1. intermetallic Au₄Cu₃(100) surface [No. 139], slab thickness = 5.8 Å: PET-OMat-S (machine-learned potential) γ_surf 1.03 J m-2
2. AuRb₄ICl₂ [No. 10], Br substitutional on Cl (Br_Cl) (site 2 of 2), 1 of 8 replaced: HSE06 substitution energy 0.25 eV
3. yttrium monoxide [No. 166], neutral O vacancy (V_O), 28-atom host supercell: HSE06 calculated E_gap (HOMO-LUMO) 0.027 eV
4. CaPdCuGa [R3m], (11-20) surface, 12.8 Å film: HSE06 (remark: doubtful: it includes the strain energy of another functional's geometry) γ_surf 1.06 J m-2
5. gamma-gallium selenide, Si substitutional on Se (Si_Se) (site 2 of 2), 1 of 14 replaced: HSE06+D3(BJ) (remark: doubtful) calculated largest energy gap near the Fermi level 0.625 eV; vs measured: undoped GaSe (R3m): band gap 2.1 eV (Photoluminescence)
6. zirconium tantalum aluminum carbide (Zr₃Ta₃Al₂C₄) [No. 156], neutral C vacancy (V_C) (site 4 of 4), 36 atoms per supercell, pure elements as reference: HSE06 (remark: doubtful: it includes the strain energy of another functional's geometry) E_f 2.54 eV
7. NbP4 [C2/c]: r2SCAN mean density of states in a window of roughly ±0.4 eV centred on EF 0.398 states/eV per atom
8. MgLaNi2P2 [P-3m1], Li substituting for Mg, 1 in 4: r²SCAN+SOC mean density of states in a window of roughly ±0.4 eV centred on EF 0.460 states/eV per atom